Simulation summary

Compound  Symmetry  System  measured  Method  Remark  Calculated minimum direct band gap [eV]
h-BN  P63/mmc  sheet, 2 layers  BN (hexagonal (h-BN), P63/mmc): smallest direct gap 6.45 eV (film, doped, 300 K, photocurrent excitation spectroscopy)  HSE06 hybrid DFT  -  6.144
(010)-oriented orthorhombic BaCu2P4 surface  #70  5.0 Å thick film  -  HSE06 hybrid DFT  -  0.660
(010)-oriented orthorhombic CsRbPdSe2 surface  #44  15.2 Å thick film  -  HSE06 hybrid DFT  -  1.827
rhombohedral gallium(II) telluride (GaTe)  #166  -  GaTe (P63/mmc): smallest direct gap 1.45 eV (film, optical transmission)  HISS  -  1.582
tetragonal Cd2HgS2Te  #119  -  -  sX-LDA  -  0.628
orthorhombic BeZnS2  #33  -  -  SCAN+rVV10  -  3.987
(010)-oriented orthorhombic RbAu2PSe4 surface  #23  16.0 Å thick film  -  HSE06 hybrid DFT  -  2.533
monoclinic copper antimony disulfide (CuSbS2)  #15  (001) surface plane, 10.6 Å thick film  bulk CuSbS2 (phase not stated): smallest direct gap 1.69 eV (4 K, optical absorption)  HSE06 hybrid DFT  doubtful  0.601